Computed values

Calculations on Al3B3N5Sb (space group Amm2) with GGA-PBE yield a calculated E_g of 0.00 eV.

Calculations on YFeCu (space group Imma) with MACE-MPA-0 (machine-learned potential) yield a ΔE_f of -0.05 eV/atom.

With PET-MAD-S 1.6+D3(BJ) (machine-learned potential), we obtain for InAlO3 (space group R3c) (+3% (11-20) biaxial strain) a strain energy of 18.79 meV atom⁻¹ and a direction-averaged in-plane stress σ_ip (positive for tension) of 9.472 GPa.

Calculations on Rb2Ni3SnF12 (space group R-3m) with PBE+U yield a V/N of 16.5 Å^3/atom.

With CHGNet 0.3.0 (machine-learned potential), we obtain for cubic MgPb2TeO6 (remark: without LO-TO splitting) a highest-frequency Γ mode without LO–TO splitting of 723 cm⁻¹. As measured, it has a highest zone-centre phonon of 761 cm⁻¹ (powder, Raman).

With r²SCAN+D3(BJ), we obtain for InGaZnO4 (space group R3m) a calculated E_g of 1.72 eV. In experiments on InGaZnO4 (R-3m), the band gap is 3.27 eV (powder, optical gap).

With GGA-PBEsol, we obtain for W2MoSi6 (space group C2/m) (+0.5% biaxial strain in the (010) plane) (remark: without LO-TO splitting) a highest-frequency Γ mode without LO–TO splitting of 437 cm⁻¹.

With LDA, we obtain for delta1-molybdenum mononitride (+2.4% (0001) biaxial strain, out-of-plane dimension fixed) a density of states N(E) averaged over approximately E_F ± 0.2 eV of 0.558 states/eV per atom, an average Fermi velocity of 6.051 10⁵ m/s, a strain energy of 29.00 meV atom⁻¹ and a direction-averaged in-plane stress σ_ip (positive for tension) of 18.84 GPa.

Calculations on SnPtS4 (space group P2/m) (P = 2 GPa) with HSE06@PBE yield a calculated E_g of 0.96 eV.

With PET-OMat-S (machine-learned potential), we obtain for CdSnSe2 (space group R-3m) a ΔE_f of -0.46 eV/atom.

Calculations on Ge4S2SeTe (space group Cm) (+3% uniaxial strain along [001]) with GGA-PBEsol yield a V/N of 21.7 Å^3/atom.

With GGA-PBE, we obtain for NiCu2 (space group Fm-3m) (remark: doubtful: differences from other cells or methods may come from unequal k-meshes, smearings or other settings; without LO-TO splitting) a highest-frequency Γ mode without LO–TO splitting of 252 cm⁻¹.

Calculations on CdZn5S6 (space group P3m1) with PET-OMAD-S (machine-learned potential) yield a V/N of 20.1 Å^3/atom.

Calculations on BAlN2 (space group P3m1) with LDA yield a calculated lowest direct band-gap energy E_dir of 4.907 eV.

With GGA-PBEsol, we obtain for Cu2InScO4 (space group P-3m1) a V/N of 13.1 Å^3/atom.

Calculations on ordered Ge1.5Si1.5N4 (space group Imm2) (+0.75% [100] uniaxial strain) with PBE0@PBE yield a calculated E_g of 3.93 eV.